Computed values

Formula, Space group, Case, Theory, Calculated band gap [eV], experimental value
PdNiSi₂, Pm, -, r2SCAN meta-GGA, 0.0, -
rutile GeO₂, -, 6 GPa, HSE06@PBE, 3.8, "GeO2 (rutile, P42/mnm) at ambient pressure: band gap 4.68 eV (10 K, optical absorption)"
Ba3SrMo4O16, P1, +1.5% biaxial strain in the (010) plane, HSE06@PBE, 5.8, -
WMoS4, -, "sheet, -2% uniaxial strain in its plane, at right angles to a shortest lattice vector", r2SCAN meta-GGA, 1.9, -
monoclinic InGaO₃, -, -, DFT-LDA, 1.3, "band gap 3.3 eV (β-Ga2O3 type, approximate)"
cubic SrTiO₃, -, uniaxially strained by +2% along [001], B3LYP, 3.5, "unstrained SrTiO3 (perovskite, Pm-3m): band gap 3.25 eV (indirect)"
ZnCd3Se4, P-43m, -, HSE06+D3(BJ), 1.6, -
SrGeMoO₆, P312, -, GW (G0W0@PBE), 3.5, -
ordered Ba₀.₅Ca₀.₅ZrO₃, P4/mmm, using the SrCaZr₂O₆ cell parameters, HSE06@PBE, 5.1, -
Ruddlesden-Popper Sr₂ZrO₄, I4/mmm, -, DFT (PBE), 3.2, -
ThFe₂, Fd3̄m, spin polarization neglected, DFT (PBEsol), 0.0, -
LiAgClBr, P4/mmm, -1.2% (100) biaxial strain, revTPSS, 1.1, -